* ZnAl2P4 (space group P21/c): r2SCAN calculated minimum vertical gap between the valence and conduction bands 0.77 eV
* orthorhombic perovskite SmScO3: HSE06 (remark: 4f levels left out) calculated minimum vertical gap between the valence and conduction bands 6.23 eV [lab value: SmScO3 (Pnma): band gap = 5.55 eV (film, ellipsometry)]
* KC2N2I (space group C2/m): HSE06 calculated minimum vertical gap between the valence and conduction bands 6.01 eV
* Ag2CrO4 (space group Pnma): HSE06 calculated minimum vertical gap between the valence and conduction bands 2.49 eV